Calculated properties

According to DFT-HSE06, Mo2Si (No. 140) has a mean atomic volume of 14.2 Å³/atom.
At the DFT-PBEsol level, ScAl5N6 (No. 115) shows a polycrystalline shear modulus in the Voigt-Reuss-Hill approximation of 84.71 GPa, a Hill-averaged Young's modulus of 221.3 GPa, a single-crystal elastic constant C11 of 366.2 GPa, a single-crystal elastic constant C12 of 49.65 GPa and a single-crystal elastic constant C13 of 153.8 GPa.
At the DFT-HSE06 level, Mg2ZnSTe2 (No. 44) shows a mean atomic volume of 28.3 Å³/atom.
According to MACE-MPA-0+D3(BJ) (machine-learned potential), Mg3HfZr2Ir3In3 (No. 44) has a polycrystalline shear modulus in the Voigt-Reuss-Hill approximation of 61.90 GPa, a Hill-averaged Young's modulus of 164.8 GPa, a maximum zone-centre vibrational frequency of the computational cell of 325.6 cm⁻¹, an E_mix (ref. MgZrIrIn and MgHfIrIn, both F-43m) of -1.649 meV/atom, a Poisson's ratio (Hill) of 0.331 and an isotropic aggregate VP of 4.792 km/s.
According to DFT-PBEsol, Zr2NbCo6Sn3 (No. 71) has a bulk elastic modulus of 179 GPa.
At the PBE0 level, scheelite-type YVO4 (+2% uniaxial strain along [001]) shows a computed minimum direct band gap of 5.172 eV. In experiments on unstrained YVO4 (zircon, I41/amd), the band gap is 3.8 eV (single crystal, optical absorption and reflectance).
According to DFT-HSE06, LaBiSc2O6 (No. 44) has a computed band gap of 4.14 eV.
At the PET-MAD-S 1.6 (machine-learned potential) level, HfIn2 (No. 123) shows a single-crystal elastic constant C44 of 20.83 GPa, a Poisson's ratio (Hill) of 0.313, an isotropic aggregate VP of 3.489 km/s, a transverse wave speed cT in a polycrystalline solid of 1.820 km/s and a θD from the mean sound velocity of 212.2 K.
According to DFT-PBEsol, TaZr2C3 (No. 129) has a D(E) averaged from about 0.4 eV below to about 0.4 eV above EF of 0.239 states/eV per atom.
According to DFT-PBEsol, NbRuAs (No. 216) has a polycrystalline shear modulus in the Voigt-Reuss-Hill approximation of 71.39 GPa, a Hill-averaged Young's modulus of 191.5 GPa, a single-crystal elastic constant C11 of 278.2 GPa, a single-crystal elastic constant C12 of 163.2 GPa and a single-crystal elastic constant C44 of 82.49 GPa.
According to optPBE-vdW, Bi5SbO8S (No. 1) has a mean atomic volume of 18.8 Å³/atom.
According to DFT-HSE06, Sc2CuIn (No. 123) has a bulk elastic modulus of 81 GPa.
At the DFT-PBEsol level, Sr4Sb2O (I4mm) (+2.4% biaxial strain in the (001) plane) (remark: without LO-TO splitting) shows an ω_max(Γ) of 260 cm⁻¹.
According to DFT-PBEsol, VW (No. 129) has a mean atomic volume of 14.3 Å³/atom.
At the DFT (LDA) level, CuGaSTe (I212121) shows a computed band gap of 0.44 eV.
According to OFR2, SrSbBiO6 (No. 149) (-3% uniaxial strain along [11-20]) has a mean atomic volume of 15.1 Å³/atom.
At the DFT-PBEsol level, ordered Sn0.5Ge0.5 (No. 53) (-1% uniaxial strain along [010]) (remark: without LO-TO splitting) shows an ω_max(Γ) of 261 cm⁻¹.
According to G0W0+BSE, ordered Sn0.75Ge0.25O2 (No. 115) (-2% biaxial strain in the (110) plane) has a refractive index at λ = 589 nm from the Bethe–Salpeter equation of 1.944.
At the DFT-HSE06 level, Eu2Cu2SiGe (No. 187) (remark: doubtful: it relaxed to a cell whose proportions differ from the given one's by over 8%) shows a transverse wave speed cT in a polycrystalline solid of 2.107 km/s and a θD from the mean sound velocity of 247.7 K.
At the PET-MAD-S 1.6 (machine-learned potential) level, Zr2Rh6B (No. 225) shows a polycrystalline shear modulus in the Voigt-Reuss-Hill approximation of 94.28 GPa, a Hill-averaged Young's modulus of 246.1 GPa, a single-crystal elastic constant C11 of 328.0 GPa, a single-crystal elastic constant C12 of 151.9 GPa, a single-crystal elastic constant C44 of 98.67 GPa and a Poisson's ratio (Hill) of 0.305.
According to DFT-r2SCAN, Ti3Ga (No. 223) has a length of lattice vector a of 5.055 angstrom, a ρ_calc of 5.483 g/cm^3 and an average nearest-neighbor distance ⟨dNN⟩ of 2.602 angstrom.
According to DFT-r2SCAN, Rb2SiH6 (Fm-3m) has a static dielectric constant κ of 5.5.
According to PET-OMat-S (machine-learned potential), LiCu2VSe3S (No. 8) has a mean atomic volume of 23.4 Å³/atom.
According to PET-OMAD-S (machine-learned potential), ordered ZrAl0.5In0.5 (No. 47) has a mean atomic volume of 20.0 Å³/atom.